DFT results

[DFT-PBEsol] MgMo3 in Pm-3n, No. 223: νH = 0.312, isotropic aggregate VP = 6.182 km s⁻¹, transverse acoustic velocity vT in polycrystalline form = 3.231 km s⁻¹, Debye temperature (elastic) = 431.6 K
[DFT-r2SCAN] HfV3C3Si in R3m: formation energy = -0.61 eV atom⁻¹
[mBJ] Sn3GeO8 in Pmmm, -1% biaxial strain in the (010) plane: theoretical minimum direct band gap = 2.692 eV
[PBEsol+D3(BJ)] SbGa3P2As2 in Cm, No. 8: density of states within about 0.2 eV of the Fermi energy = 0.087 states/eV per atom
[optB88-vdW] C10H10FeN4O10 in P-1, No. 2, at 4.5 GPa: net magnetic moment μ = 0.11 μ_B/atom
[DFT-HSE06] Al2CrZr3C2 in P3m1, No. 156: net magnetic moment μ = 0.28 μ_B/atom
[DFT-PBEsol] Ga5Mn2 in P4/mbm, No. 127: volume = 14.2 Å³/atom [expt.: volume = 15.19 Å³/atom (293 K, diffraction)]
[DFT-HSE06] SnGaLiSe4 in C2, No. 5: theoretical band gap Eg = 2.47 eV
[DFT-HSE06] AlGaSTeSe in P1, No. 1, 43% unlike-species pairs, P1 ordering: volume = 26.9 Å³/atom
[HSE06+D3(BJ)] ZrPt2SSe5 in P3m1, on the lattice of VPt2SSe5: density of states within about 0.2 eV of the Fermi energy = 0.100 states/eV per atom
[DFT (LDA)] Sb2Te3 (antimony tritelluride) in I41md, No. 109: reflectance R at λ = 589 nm = 59.66 %, refractive index at 589 nm = 4.485, k at 589 nm = 3.792, refractive index at 193 nm = 1.036, k at 193 nm = 1.697 [expt.: Sb2Te3 (trigonal, R-3m): refractive index = 9]
[SCAN0] Al2LuLaO6 in P4/mmm, No. 123: theoretical minimum direct band gap = 6.289 eV
[DFT-HSE06] BiAs3Se6 in P21/m, +0.75% biaxial strain in the (001) plane: distance from bismuth to the furthest atom in its first coordination sphere = 3.859 angstrom
[PBE0@PBE] wolframite-type magnesium wolframate in P2/c, No. 13, ε = +1.5% along [100], all other strain components zero: theoretical minimum direct band gap = 5.939 eV [expt.: unstrained MgWO4 (wolframite, monoclinic, P2/c): band gap = 4.06 eV]
[OFR2] YZnGa in Imm2: density of states within about 0.2 eV of the Fermi energy = 0.603 states/eV per atom
[DFT-PBEsol] NdSH in P4/nmm, No. 129: highest spin magnetic moment among all atomic sites = 2.878 μB
[DFT-r2SCAN] AuNi9Sb2 in P4/mmm, No. 123: density = 10.74 g/cc, ⟨dNN⟩ = 2.577 angstrom, a-axis lattice constant = 3.680 angstrom, c = 11.06 angstrom, mean Sb-site bond distance (CN = 12) = 2.604 angstrom
[rev-vdW-DF2] Fe2Ca3O5Br2 in I4/mmm, No. 139, ε_biax = -1.5% in the (001) plane: volume = 15.1 Å³/atom
[LAK] TaTiO4 in P2/c, No. 13: density of states within about 0.4 eV of the Fermi energy = 0.247 states/eV per atom, spin polarization around the Fermi energy = 90.24 %, highest spin magnetic moment among all atomic sites = 0.844 μB
[DFT-PBEsol] Al4N2AsSb in P3m1, No. 156, at 15 GPa: density of states within about 0.2 eV of the Fermi energy = 0.245 states/eV per atom
[PBEsol+DMFT] C10H10Br2N2Pd in C2/m, No. 12, ε_biax = -2% in the (100) plane: theoretical band gap Eg = 2.11 eV
[DFT-PBEsol] InNiPtMg in F-43m, No. 216: isotropic Young's modulus in the Voigt–Reuss–Hill (VRH) scheme = 82.17 GPa, νH = 0.405
[SevenNet-0 (machine-learned potential)] Co7Ti3 in C2/m, No. 12, at 2.5 GPa: volume = 11.7 Å³/atom
[MACE-MPA-0 (machine-learned potential)] Ga2In2BAs5 in R3m, No. 160: volume = 24.2 Å³/atom